Computed values

Within PET-OMAD-S+D3(BJ) (machine-learned potential), Sn5GeC6 [P31m, #157] is found to have a longitudinal sound velocity vl (polycrystalline) of 6.143 km s⁻¹, a polycrystalline transverse sound velocity of 3.616 km s⁻¹ and a Debye temperature derived from elastic moduli of 484.9 K.
cubic antiperovskite Ca3SiO was studied in PBE (remark: doubtful), where its longitudinal sound velocity vl (polycrystalline) equals 6.941 km s⁻¹, its polycrystalline transverse sound velocity equals 4.344 km s⁻¹ and its Debye temperature derived from elastic moduli equals 516.8 K.
Experimentally, ZnO (P63mc) has a longitudinal speed of sound of 6350 m/s. Experimentally, ZnO (wurtzite, P63mc) has a Debye temperature of 416 K (extrapolated to 0 K). Experimentally, ZnO (zincite, P63mc) has a transverse speed of sound of 2.95 km/s. Within PBE, ZnO (zinc oxide) [F-43m, #216] is found to have a longitudinal sound velocity vl (polycrystalline) of 5.790 km s⁻¹, a polycrystalline transverse sound velocity of 2.695 km s⁻¹ and a Debye temperature derived from elastic moduli of 391.4 K.
Within MACE-MPA-0 (machine-learned potential), SnSi3C4 [P-43m, #215] is found to have a longitudinal sound velocity vl (polycrystalline) of 8.637 km s⁻¹, a polycrystalline transverse sound velocity of 5.121 km s⁻¹ and a Debye temperature derived from elastic moduli of 742.4 K.
Rb2PtI6 [Fm-3m] was studied in PET-MAD-S 1.6 (machine-learned potential), where its longitudinal sound velocity vl (polycrystalline) equals 1.930 km s⁻¹, its polycrystalline transverse sound velocity equals 1.097 km s⁻¹ and its Debye temperature derived from elastic moduli equals 105.7 K.
Experimentally, Si (Fd-3m) has a longitudinal speed of sound of 8.929 km/s (298 K, quasi-isotropic), a transverse speed of sound of 5.84 km/s and a Debye temperature of 625 K (diamond type). Within PET-OMat-S (machine-learned potential), diamond cubic Si [Fd-3m] is found to have a longitudinal sound velocity vl (polycrystalline) of 8.531 km s⁻¹, a polycrystalline transverse sound velocity of 5.116 km s⁻¹ and a Debye temperature derived from elastic moduli of 616.5 K.
Within PBE, MgCd2ZnS2O2 [Amm2] is found to have a longitudinal sound velocity vl (polycrystalline) of 4.628 km s⁻¹, a polycrystalline transverse sound velocity of 2.045 km s⁻¹ and a Debye temperature derived from elastic moduli of 254.9 K.
Measurements on Ge (Fd-3m) find a longitudinal speed of sound of 5.41 km/s, a transverse speed of sound of 3.207 km/s (cubic, 0 K) and a Debye temperature of 360 K (diamond type). Ge was studied in PBEsol (remark: doubtful: the k-mesh, or the interpolation on it, may be too coarse), where its longitudinal sound velocity vl (polycrystalline) equals 4.854 km s⁻¹, its polycrystalline transverse sound velocity equals 2.805 km s⁻¹ and its Debye temperature derived from elastic moduli equals 325.1 K.
Within SevenNet-l3i5 (machine-learned potential), B4P3N [P-43m, #215] is found to have a longitudinal sound velocity vl (polycrystalline) of 10.29 km s⁻¹, a polycrystalline transverse sound velocity of 6.388 km s⁻¹ and a Debye temperature derived from elastic moduli of 967.6 K.
Measurements on CdTe (F-43m) find a longitudinal speed of sound of 3.4 km/s (zincblende, 300 K), a transverse speed of sound of 1.7 km/s (zincblende, 300 K) and a Debye temperature of 158 K (sphalerite, best fit to thermal property data). Within PET-MAD-S 1.6 (machine-learned potential), CdTe (cadmium telluride) is found to have a longitudinal sound velocity vl (polycrystalline) of 2.946 km s⁻¹, a polycrystalline transverse sound velocity of 1.272 km s⁻¹ and a Debye temperature derived from elastic moduli of 130.5 K.
Experimentally, InSb (F-43m) has a longitudinal speed of sound of 3.8 km/s, a transverse speed of sound of 1.91 km/s (293 K) and a Debye temperature of 206 K (calorimetric). InSb (indium antimonide) was studied in PET-OMAD-S (machine-learned potential), where its longitudinal sound velocity vl (polycrystalline) equals 3.751 km s⁻¹, its polycrystalline transverse sound velocity equals 2.032 km s⁻¹ and its Debye temperature derived from elastic moduli equals 207.2 K.
Within PET-OMAD-S (machine-learned potential), In2Al2GaAs4Sb [Cm, #8] is found to have a longitudinal sound velocity vl (polycrystalline) of 4.386 km s⁻¹, a polycrystalline transverse sound velocity of 2.410 km s⁻¹ and a Debye temperature derived from elastic moduli of 269.7 K.
Within PBEsol, Cs2TeBrCl5 [I4mm, #107] is found to have a longitudinal sound velocity vl (polycrystalline) of 2.288 km s⁻¹, a polycrystalline transverse sound velocity of 1.299 km s⁻¹ and a Debye temperature derived from elastic moduli of 135.0 K.
Within PBEsol, Cs3RbBr2I2 [I4mm] is found to have a longitudinal sound velocity vl (polycrystalline) of 2.346 km s⁻¹, a polycrystalline transverse sound velocity of 1.329 km s⁻¹ and a Debye temperature derived from elastic moduli of 127.6 K.
Si4Ge3C [P-43m, #215] was studied in GFN1-xTB (tight binding), where its longitudinal sound velocity vl (polycrystalline) equals 6.662 km s⁻¹, its polycrystalline transverse sound velocity equals 3.578 km s⁻¹ and its Debye temperature derived from elastic moduli equals 442.0 K.
ZnCdSn2O6 (zinc cadmium tin oxide) [R3, #146] was studied in PBEsol, where its longitudinal sound velocity vl (polycrystalline) equals 5.468 km s⁻¹, its polycrystalline transverse sound velocity equals 2.541 km s⁻¹ and its Debye temperature derived from elastic moduli equals 370.0 K.
In4AlGaAs6 [Cm] was studied in PET-MAD-S 1.6+D3(BJ) (machine-learned potential), where its longitudinal sound velocity vl (polycrystalline) equals 4.330 km s⁻¹, its polycrystalline transverse sound velocity equals 2.360 km s⁻¹ and its Debye temperature derived from elastic moduli equals 264.4 K.
Ba2ZnTeO6 [Fm-3m] was studied in PBE (remark: doubtful), where its longitudinal sound velocity vl (polycrystalline) equals 5.175 km s⁻¹, its polycrystalline transverse sound velocity equals 2.743 km s⁻¹ and its Debye temperature derived from elastic moduli equals 373.9 K.
Within LDA, Sn3Ge5 (tin germanide) [P-43m, #215] is found to have a longitudinal sound velocity vl (polycrystalline) of 4.397 km s⁻¹, a polycrystalline transverse sound velocity of 2.617 km s⁻¹ and a Debye temperature derived from elastic moduli of 291.7 K.
In the lab, Fe (Im-3m) shows a longitudinal speed of sound of 5957 m/s (293 K, soft iron). In the lab, Fe (phase not stated) shows a Debye temperature of 453 K (32 to 95 K, calorimetric, heat capacity Debye fit). In the lab, Fe (α, Im-3m) shows a transverse speed of sound of 3.24 km/s (298 K). Within EAM (force field), Fe [Fm-3m, #225] is found to have a longitudinal sound velocity vl (polycrystalline) of 4.235 km s⁻¹, a polycrystalline transverse sound velocity of 1.922 km s⁻¹ and a Debye temperature derived from elastic moduli of 282.2 K.
Ga3AsPN [P21] was studied in PET-OMat-S (machine-learned potential), where its longitudinal sound velocity vl (polycrystalline) equals 5.667 km s⁻¹, its polycrystalline transverse sound velocity equals 3.314 km s⁻¹ and its Debye temperature derived from elastic moduli equals 417.3 K.
Within r²SCAN, In3AlGa2P3As3 [P31m, #157] is found to have a longitudinal sound velocity vl (polycrystalline) of 5.023 km s⁻¹, a polycrystalline transverse sound velocity of 2.829 km s⁻¹ and a Debye temperature derived from elastic moduli of 323.8 K.
Within PBEsol, HfZrSnGeO8 [Pm, #6] is found to have a longitudinal sound velocity vl (polycrystalline) of 7.065 km s⁻¹, a polycrystalline transverse sound velocity of 3.803 km s⁻¹ and a Debye temperature derived from elastic moduli of 557.1 K.
Measurements on LaSn3 (Pm-3m) find a Debye temperature of 205 K (calorimetric, experimental value quoted from Bucher et al.). Within PBE, L12 LaSn3 [Pm-3m] is found to have a longitudinal sound velocity vl (polycrystalline) of 3.509 km s⁻¹, a polycrystalline transverse sound velocity of 1.924 km s⁻¹ and a Debye temperature derived from elastic moduli of 210.3 K.